Computed values

With optB88-vdW, we obtain for a freestanding sheet of HfSn2S5Se (remark: doubtful) a CBM depth below vacuum of 6.02 eV.
Calculations on Pb2TiRuO6 in P4/mmm with MS2 (remark: doubtful: it includes the strain energy of another functional's geometry) yield an enthalpy of formation of -1.76 eV atom⁻¹.
With SevenNet-l3i5 (machine-learned potential), we obtain for a freestanding sheet of tin monoxide (+1% uniaxial strain along the shortest lattice vector) a strain energy per atom of 0.069 meV/atom and a σ_2D (uniaxial, tensile positive) of 0.059 N/m.
With PBEsol, we obtain for Sr2ZrTiO6 in Amm2, orthorhombic (pressurized to 2 GPa) a unit-cell edge length a of 7.915 Å, a length of lattice vector b of 5.705 Å, a lattice parameter c of 5.757 Å, a mass per unit volume of 5.243 g cm⁻³, an average nearest-neighbor distance ⟨d_NN⟩ of 2.060 Å and a minimum distance from Sr to its nearest neighbors of 2.614 Å.
Calculations on alpha-silicon nitride ([0001], [1-100] shear strain component = +1.8%) with PBEsol (remark: doubtful) yield a hole effective mass m_h* harmonically averaged over directions of 1.383 m_0.
Calculations on 33R-SiC in R3m (+1.6% uniaxial strain along [0001], other dimensions held) with HSE06 yield a calculated minimum direct band gap of 4.112 eV. Experimentally, unstrained SiC (cubic, F-43m) has a smallest direct gap of 6.0 eV (300 K).
Calculations on CuPt-ordered GaAlAs2 in R3m, rhombohedral (pressurized to 0.5 GPa) with MACE-MPA-0 (machine-learned potential) yield a cell volume per atom of 23.4 Å3/atom.
Calculations on Fe2CuNi in P3m1, trigonal with PBE yield a mass per unit volume of 8.336 g cm⁻³, an average nearest-neighbor distance ⟨d_NN⟩ of 2.506 Å, a unit-cell edge length a of 2.521 Å, a lattice parameter c of 8.465 Å and a Cu-site bond length averaged over the 12 nearest neighbours of 2.551 Å.
Calculations on Ce2RuInO6 in P4/mmm, tetragonal with LDA (remark: doubtful: it includes the strain energy of another functional's geometry) yield an enthalpy of formation of -2.29 eV atom⁻¹.
Calculations on Ba3Sn2As4 in P2_1/c, monoclinic (+1.2% uniaxial deformation along [001]) with PBEsol yield a m_e* of 0.54 m_0.
Calculations on double perovskite Cs2NaScCl6 in Fm-3m with PBEsol yield a ν_H of 0.262, a v_L (polycrystal) of 3.526 km s⁻¹, a transverse elastic wave velocity in the polycrystal of 2.003 km s⁻¹ and a Debye temperature from elastic wave velocities of 217.8 K.
With PBEsol, we obtain for titanium dioxide-II (+2% uniaxial deformation along [010]) (remark: doubtful) a m_e* of 1.94 m_0. When unstrained TiO2 (anatase, I41/amd) is measured, the electron mass is 1 m_e (approximate).
With PBE, we obtain for W2MoSi6 in C222 (-1% uniaxial strain along [001]) a unit-cell edge length a of 4.626 Å, a length of lattice vector b of 8.021 Å, a lattice parameter c of 6.566 Å, a mass per unit volume of 8.617 g cm⁻³, an average nearest-neighbor distance ⟨d_NN⟩ of 2.555 Å and a minimum distance from Mo to its nearest neighbors of 2.564 Å.
With LDA, we obtain for ZnPbS2 in P4mm, tetragonal an average v_F of 4.779 10⁵ m/s.
With PET-OMAD-S+D3(BJ) (machine-learned potential), we obtain for wurtzite gallium antimonide in P6_3mc, hexagonal (biaxially strained by +1% in the (0001) plane) (remark: without LO-TO splitting) a highest-frequency Γ mode without LO–TO splitting of 220 cm-1. In experiments on GaSb (F-43m), the highest zone-centre phonon is 226 cm⁻¹ (by Raman scattering, on a bulk sample).
Calculations on magnesium oxide in Fm-3m, cubic (biaxially strained by +4.5% in the (111) plane) with PBE yield a strain energy per atom of 40.97 meV/atom and an avg. in-plane stress (+ = tension) of 14.01 GPa.
With MACE-MPA-0 (machine-learned potential), we obtain for LiMg6InO8 in P4/mmm, tetragonal an isotropic shear modulus μ (Hill approximation) of 98.11 GPa, a Young's modulus (Voigt–Reuss–Hill average) of 241.1 GPa, an elastic stiffness coefficient c11 of 255.6 GPa, an elastic stiffness coefficient c12 of 101.0 GPa, an elastic stiffness coefficient c13 of 96.11 GPa and an elastic stiffness coefficient c33 of 236.1 GPa.
With rigid-ion Morse (force field), we obtain for barium titanate in C222_1, orthorhombic (+1.5% uniaxial deformation along [001]) (remark: doubtful) a cell volume per atom of 13.4 Å3/atom. When unstrained BaTiO3 (R3m) is measured, the volume is 12.84 Å³/atom (diffraction).
With LDA, we obtain for MgZnAl4O8 in F-43m a calculated minimum direct band gap of 4.250 eV.
With PBEsol, we obtain for W3Mn3B4 in Amm2, orthorhombic (+3% uniaxial deformation along [001]) a net spin moment of 0.50 μB per atom.
With rev-vdW-DF2, we obtain for NbWS2Te2 in P-6m2, hexagonal (biaxially strained by -3.6% in the (0001) plane) a DOS near E_F (about ±0.2 eV) of 0.568 states/eV per atom, a strain energy per atom of 33.42 meV/atom and an avg. in-plane stress (+ = tension) of -7.499 GPa.
Calculations on HfZr3Se8 in P4/mmm, tetragonal (pressurized to 5 GPa) with PBE yield a calculated E_g of 0.00 eV.
Calculations on PbCd2F6 in I4/mmm, tetragonal with GLLB-SC yield a m_e* of 0.54 m_0.
Calculations on a freestanding sheet of InSbSe3 with PBE yield a hole effective mass m_h* harmonically averaged over directions of 0.389 m_0.